iridarsenite (IrAs2) (space group P21/c) was studied in MS2, where its theoretical minimum direct energy gap equals 1.21 eV.
Within vdW-DF3-opt2, rock-salt KBr (space group Fm-3m) is found to have an orientation-averaged shear modulus G of 8.99 GPa, an E_iso of 22.9 GPa, an effective isotropic Poisson ratio of 0.275, a c11 of 43.2 GPa, a c12 of 3.8 GPa and a c13 of 3.8 GPa. In experiments on KBr (Fm-3m), the shear modulus is 7.83 GPa (rock salt, 298 K, Hill average of single-crystal constants, ultrasonic pulse), the Young's modulus is 26.9 GPa (cubic, single crystal), the Poisson's ratio is 0.3 (rocksalt), the C11 is 34.5 GPa (NaCl type, single crystal, 298 K) and the C12 is 5.8 GPa (cubic, single crystal, 298 K).
Within r2SCANh, dimercury difluoride (space group I4/mmm, #139) is found to have a theoretical minimum direct energy gap of 3.65 eV.
LaCoGe3 (space group I4mm, #107) was studied in PBE0, where its lattice parameter a equals 4.317 Å and its c equals 9.808 Å. Experimentally, LaCoGe3 (I4mm) has a = 4.351, c = 9.872 Å (tetragonal BaNiSn3 type, 300 K, powder X-ray diffraction).